Within PET-MAD-S 1.6+D3(BJ) (machine-learned potential), In6TeSe2S3 [Cm] (-1.2% uniaxial strain along [100]) is found to have a V/N of 28.7 Å^3/atom. A15 Ta3Ge [Pm-3n] was studied in GGA-PBEsol, where its electronic density of states near the Fermi level (within about 0.2 eV) equals 1.095 states/eV per atom. simple cubic arsenic was studied in LDA (remark: doubtful), where its electronic density of states near the Fermi level (within about 0.2 eV) equals 0.414 states/eV per atom. TiSi2O6 [C2] (at 10 GPa) was studied in optB88-vdW, where its calculated E_g^dir equals 4.400 eV. Within GGA-PBEsol, Hf3IrSi4 [Pm] (on the lattice of Ti3IrSi4) is found to have an average nearest-neighbor distance ⟨d_NN⟩ of 2.460 Å and an average distance from the Hf site to its 7 nearest neighbors of 2.601 Å. trigonal ScInN2 [No. 164] was studied in PET-MAD-S 1.6 (machine-learned potential), where its bulk modulus K equals 195 GPa. Within B3LYP, tetragonal LaGe2TaO8 [No. 119] (on the lattice of LaSi2TaO8) is found to have a calculated E_g^dir of 5.535 eV. Within r²SCAN, tetragonal Cs2PbSnI6 [No. 83] (remark: doubtful: it includes the strain energy of another functional's geometry) is found to have an E_form of -1.26 eV per atom. orthorhombic Ta2NbSi6 [No. 21] (-3% biaxial strain in the (001) plane) was studied in CHGNet 0.3.0 (machine-learned potential), where its V/N equals 14.3 Å^3/atom. Within CHGNet 0.3.0 (machine-learned potential), tetragonal cadmium diarsenide (CdAs2) [No. 98] (+2% biaxial strain in the (001) plane) (remark: without LO-TO splitting) is found to have a highest phonon wavenumber at q = 0 (without LO–TO splitting) of 193 cm⁻¹. TaAs2 [C2/m] was studied in GGA-PBE, where its average distance from the Ta site to its 11 nearest neighbors equals 2.873 Å. Within PBEsol+D3, trigonal In2Ga2SSe3 [No. 156] (-3% uniaxial strain along [11-20]) is found to have a strain energy per atom of 5.284 meV atom⁻¹ and an applied uniaxial stress (σ > 0 for tension) of -2.285 GPa. Pb2LaPS6 [C2/m] was studied in rSCAN (remark: doubtful: it includes the strain energy of another functional's geometry), where its E_form equals -0.71 eV per atom. Hf3SiO4 [Imm2] was studied in r²SCAN (remark: doubtful: it includes the strain energy of another functional's geometry), where its E_form equals -2.22 eV per atom. hexagonal RuCu [No. 187] was studied in rSCAN, where its electronic density of states near the Fermi level (within about 0.2 eV) equals 1.208 states/eV per atom and its average Fermi velocity equals 3.757 10⁵ m/s. trigonal Ga2AlN3 [No. 156] (-1.2% biaxial strain in the (10-10) plane) was studied in HSE06@PBE, where its calculated E_g^dir equals 3.541 eV. When Ga2AlN3 (alloy, P63mc) is measured, the band gap is 4.09 eV (film, photoluminescence peak).